Simulation summary

When Ga4La3 (Immm) is calculated with r²SCAN+rVV10, the V/N is 25.9 Å³/atom.
We ran r²SCAN on Ga2Y4O (I4/mmm) and found that its V/N is 23.1 Å³/atom.
We ran r²SCAN on Sr2LaSi4 (Immm) and found that its V/N is 24.8 Å³/atom.
We ran r²SCAN on Cd3Te2S (P3m1) and found that its V/N is 31.8 Å³/atom.
When Co6InGe (P4/mmm) is calculated with r²SCAN, the V/N is 12.2 Å³/atom.
We ran rVV10 on BiGeTe3 (P-31m) and found that its V/N is 35.1 Å³/atom.
When BiLa3O6 (P2_1/m) is calculated with r²SCAN, the V/N is 16.4 Å³/atom.
When low-temperature Al11Mn4 is calculated with r²SCAN, the V/N is 14.2 Å³/atom. Measurements on it find a volume of 14.45 Å³/atom (diffraction).
When ZrMgO3 (R-3) is calculated with r²SCAN, the V/N is 11.6 Å³/atom.
When BeCu2GeSe4 (I-4) is calculated with r²SCAN+rVV10, the V/N is 20.0 Å³/atom.
When SnIn2ZnO6 (Ibca) is calculated with r²SCAN, the V/N is 12.4 Å³/atom.
We ran r²SCAN on ScAlCO (P63mc) and found that its V/N is 11.6 Å³/atom. When ScAlCO (R-3m) is measured, the volume is 11.55 Å³/atom (293 K, diffraction).
We ran r²SCAN on Zn3MgTe4 (I-42m) and found that its V/N is 29.8 Å³/atom.
When NbZr5C3 (C2/m) is calculated with r²SCAN, the V/N is 16.6 Å³/atom.
We ran r²SCAN on Hf (Fm-3m) and found that its V/N is 22.4 Å³/atom. Experiment gives Hf (P63/mmc) a volume of 22.38 Å³/atom (diffraction).
We ran r²SCAN+rVV10 on Cu2SiTe3 (Imm2) and found that its V/N is 25.6 Å³/atom.